Computed values

* WTi3Si4 in Pm: PBEsol mean density of states in a window of roughly ±0.2 eV centred on EF 0.565 states/eV per atom
* Ca2N (calcium subnitride) in R-3m, at 4.5 GPa: LDA mean density of states in a window of roughly ±0.2 eV centred on EF 0.333 states/eV per atom, mean Fermi speed 4.155 10⁵ m/s
* potassium manganese phosphide (KMnP) in P4/nmm, (001)-plane biaxial strain: +1.5%: LDA (remark: not the ground state) mean density of states in a window of roughly ±0.2 eV centred on EF 0.864 states/eV per atom, spin polarisation near the Fermi level -52.59 %, maximum local spin moment 1.687 μB [experimental value: unstrained KMnP (P4/nmm): ordered moment = 3.96 μB (powder, for Mn, 12 K, neutron diffraction)]
* Co4GeMn2Sb in R-3m, (0001)-plane biaxial strain: -3%: PBE mean density of states in a window of roughly ±0.2 eV centred on EF 0.643 states/eV per atom, spin polarisation near the Fermi level -21.92 %, maximum local spin moment 2.970 μB
* Cu-In-Bi compound Cu6InBi in Pmm2, +3.6% biaxial (001) strain at constant perpendicular cell length: PBE+SOC mean density of states in a window of roughly ±0.2 eV centred on EF 0.305 states/eV per atom
* VSi2 (vanadium disilicide) in I4/mmm: PBE mean density of states in a window of roughly ±0.2 eV centred on EF 0.416 states/eV per atom, mean Fermi speed 4.928 10⁵ m/s
* rock-salt cerium monoxide: r2SCAN (remark: doubtful) mean density of states in a window of roughly ±0.2 eV centred on EF 0.929 states/eV per atom
* Zr-V compound ZrV in Cmmm: LDA mean density of states in a window of roughly ±0.2 eV centred on EF 1.652 states/eV per atom, mean Fermi speed 3.719 10⁵ m/s, maximum local spin moment 0.000 μB
* Au-Cu-Sn compound Au3CuSn4 in P2/m, (010)-plane biaxial strain: -2.4%: PBE+D3 mean density of states in a window of roughly ±0.2 eV centred on EF 0.330 states/eV per atom
* NbSSe, isolated sheet, in-plane strain: +1%, biaxial: PBE mean density of states in a window of roughly ±0.2 eV centred on EF 0.960 states/eV per atom, energy difference ΔE with respect to the unstrained lattice 2.522 meV per atom, mean in-plane stress (σxx + σyy)/2 (negative in compression) 1.258 N/m
* ruthenium silicide (Ru3Si2) in P-6m2: r²SCAN+rVV10 mean density of states in a window of roughly ±0.2 eV centred on EF 0.926 states/eV per atom
* aluminum tantalum carbide (AlTaC2) in P3m1: PBEsol mean density of states in a window of roughly ±0.2 eV centred on EF 0.129 states/eV per atom
* magnesium iron oxide (MgFeO3) in R-3, +2% biaxial (0001) strain at constant perpendicular cell length: PBE (remark: doubtful: the average over energy may be far from the value at the Fermi level itself, and can even change the other way) mean density of states in a window of roughly ±0.2 eV centred on EF 0.607 states/eV per atom
* TiV2Si6 in C222: SCAN mean density of states in a window of roughly ±0.2 eV centred on EF 0.312 states/eV per atom
* post-perovskite calcium iridate: PBEsol mean density of states in a window of roughly ±0.2 eV centred on EF 0.658 states/eV per atom
* ZrN in P63/mmc, +3% biaxial strain in the (0001) plane: PBEsol mean density of states in a window of roughly ±0.2 eV centred on EF 0.247 states/eV per atom, energy difference ΔE with respect to the unstrained lattice 37.40 meV per atom, average in-plane stress (tensile positive) 16.52 GPa
* W-Mo-Ru compound WMoRu6 in P-6m2: r²SCAN+SOC mean density of states in a window of roughly ±0.2 eV centred on EF 1.012 states/eV per atom
* tin silicide (SnSi2) in I4/mmm, (110)-plane biaxial strain: -2.25%: AM05 mean density of states in a window of roughly ±0.2 eV centred on EF 0.452 states/eV per atom, mean Fermi speed 12.99 10⁵ m/s
* CuGaSSe in P3m1, +1% biaxial (11-20) strain at constant perpendicular cell length: PBE mean density of states in a window of roughly ±0.2 eV centred on EF 0.274 states/eV per atom, mean Fermi speed 2.380 10⁵ m/s, energy difference ΔE with respect to the unstrained lattice 1.825 meV per atom, average in-plane stress (tensile positive) 1.386 GPa
* TiTaNb2Rh4 in Amm2: r2SCAN mean density of states in a window of roughly ±0.2 eV centred on EF 0.427 states/eV per atom
* NiCu3 in R-3m, -1% biaxial strain in the (0001) plane: PBE mean density of states in a window of roughly ±0.2 eV centred on EF 0.526 states/eV per atom, mean Fermi speed 5.374 10⁵ m/s, energy difference ΔE with respect to the unstrained lattice 2.998 meV per atom
* TaNbMo2 in Pmmm, +3% shear strain between [010] and [001]: LDA mean density of states in a window of roughly ±0.2 eV centred on EF 0.615 states/eV per atom, mean Fermi speed 7.177 10⁵ m/s, energy difference ΔE with respect to the unstrained lattice 5.066 meV per atom, shear stress 3.551 GPa
* barium strontium ruthenium oxide (BaSrRu2O6) in P4/mmm, +2% uniaxial deformation along [110], cell otherwise fixed: PBE mean density of states in a window of roughly ±0.2 eV centred on EF 0.466 states/eV per atom, spin polarisation near the Fermi level -4.74 %, maximum local spin moment 1.034 μB, energy difference ΔE with respect to the unstrained lattice 4.061 meV per atom, stress along the uniaxial loading direction (positive for tension) 5.079 GPa
* Al2AsGa2N3 in P3m1, +2% uniaxial deformation along [11-20], cell otherwise fixed: PBE mean density of states in a window of roughly ±0.2 eV centred on EF 0.133 states/eV per atom, energy difference ΔE with respect to the unstrained lattice 3.726 meV per atom, stress along the uniaxial loading direction (positive for tension) 4.259 GPa